Simulation summary

Crystal & Symmetry & Case & Method & Remark & Result & experimental value \\
\hline
Al4Ga4P5As3 & Cm & - & PBE+D4 & - & hole effective mass (harmonic mean over directions) 0.228 m₀ & - \\
monoclinic ordered Hf$_{0.4}$Zr$_{0.6}$Se$_2$ & C2/m, no. 12 & -0.75% [010] uniaxial strain & DFT-PBE & - & cell volume per atom 22.3 Å³ per atom & - \\
Ti4Ta3VC8 & C2/m & +2.4% uniaxial strain along [001] & DFT-r2SCAN & - & theoretical energy gap 0.00 eV & - \\
cubic La$_2$FeAlO$_6$ & Fm$\bar{3}$m, no. 225 & - & DFT-r2SCAN & - & density of states within about 0.2 eV of the Fermi energy 0.693 states/eV per atom; DOS spin polarization near E$_F$ -35.09 %; largest on-site spin moment 2.531 μ_B & - \\
orthorhombic ordered Mo$_{0.5}$W$_{0.5}$ & Cmm2, no. 35 & - & DFT-PBEsol & - & cell volume per atom 15.5 Å³ per atom & - \\
tetragonal RuNiGa$_2$ & P4/mmm, no. 123 & strained +1.5% in shear between [100] and [001] & DFT (LDA) & - & average distance from each atom to its closest neighbor 2.503 Å; minimum first-shell distance around Ni 2.493 Å; longest Ni bond length in the first coordination shell 2.971 Å & - \\
monoclinic CoPtGeSi & Pm, no. 6 & - & MACE-MPA-0 (machine-learned potential) & - & E$_{form}$ -0.50 eV/atom & - \\
trigonal ordered In$_{0.75}$Ga$_{0.25}$Se$_{0.75}$S$_{0.25}$ & P3m1, no. 156 & - & PET-OMat-S+D3(BJ) (machine-learned potential) & - & cell volume per atom 27.4 Å³ per atom & - \\
alpha-PbO2-type SnO2 & Pbcn & - & vdW-DF & - & theoretical energy gap 0.44 eV & SnO2 (Pbcn): band gap 3.74 eV (film, optical transmission) \\
tetragonal Sr$_2$Cu$_3$O$_4$Cl$_2$ & I4/mmm, no. 139 & - & DFT-r2SCAN & doubtful & density of states within about 0.4 eV of the Fermi energy 0.171 states/eV per atom; largest on-site spin moment 0.625 μ_B & ordered moment 0.8 μB (single crystal, for Cu, 10 K, neutron diffraction) \\
rhombohedral ZnZrSb$_2$ & R3m, no. 160 & - & DFT-PBE & - & density ρ 5.134 g/cm³; average distance from each atom to its closest neighbor 2.735 Å; a 4.503 Å; lattice parameter c 22.11 Å; average of the 4 shortest interatomic distances from the Zr site 2.837 Å & - \\
tetragonal InGa$_2$Sb$_3$ & I$\bar{4}$m2, no. 119 & - & PET-OMAD-S+D3(BJ) (machine-learned potential) & without LO-TO splitting & highest phonon wavenumber at q = 0 (without LO–TO splitting) 216 1/cm & - \\
CsCl-type InRh & - & - & DFT-r2SCAN & without LO-TO splitting & highest phonon wavenumber at q = 0 (without LO–TO splitting) 176 1/cm & - \\
wurtzite gallium(III) nitride & - & under biaxial strain of +1.5% in the (11$\bar{2}$0) plane & DFT-PBE & - & cell volume per atom 12.0 Å³ per atom & unstrained GaN (P63mc): volume 11.52 Å³/atom (diffraction) \\
rhombohedral NaCrSe$_2$ & R$\bar{3}$m, no. 166 & under biaxial strain of +1% in the (0001) plane & MACE-MPA-0 (machine-learned potential) & - & cell volume per atom 21.6 Å³ per atom & unstrained NaCrSe2 (R-3m): volume 20.34 Å³/atom (4 K, diffraction) \\
monoclinic ordered NbWS$_{0.5}$Se$_{3.5}$ & Pm, no. 6 & under biaxial strain of -2% in the (001) plane & DFT-PBE & - & density of states within about 0.4 eV of the Fermi energy 0.456 states/eV per atom & - \\
Ti3MoN2 & Imm2 & - & DFT-PBE & - & cell volume per atom 12.6 Å³ per atom & - \\
D022 MoAl$_3$ & - & +0.8% [110] uniaxial strain & SevenNet-l3i5 (machine-learned potential) & - & strain energy 0.319 meV atom⁻¹; σ (uniaxial, tension positive) 0.832 GPa & - \\
orthorhombic HfNiSi$_2$ & Pmn2$_1$, no. 31 & - & DFT-PBE & - & E$_{form}$ -0.56 eV/atom & - \\
orthorhombic AgInPBr & I2$_1$2$_1$2$_1$, no. 24 & under 2 GPa & HSEsol & - & theoretical energy gap 1.33 eV & - \\
rhombohedral ordered AlAs$_{0.25}$Sb$_{0.75}$ & R3m, no. 160 & - & DFT-PBE & - & theoretical E$_g$ (direct) 0.385 eV & - \\
tetragonal ordered AgIn$_{0.5}$Ga$_{0.5}$S$_2$ & I$\bar{4}$, no. 82 & -1.6% [001] uniaxial strain & DFT-PBE & - & strain energy 0.580 meV atom⁻¹; σ (uniaxial, tension positive) -0.456 GPa & - \\
WMoN2 & Pmm2 & -0.75% uniaxial strain along [100] & DFT (LDA) & - & cell volume per atom 9.8 Å³ per atom & - \\
ordered AlTe$_{0.25}$Se$_{0.5}$S$_{0.25}$ & - & two-dimensional (2D) nanosheet, uniaxial strain ε$_{yy}$ = +1%, y in-plane and ⊥ shortest lattice vector & DFT-PBEsol & doubtful & valence band maximum below the vacuum level 5.31 eV & - \\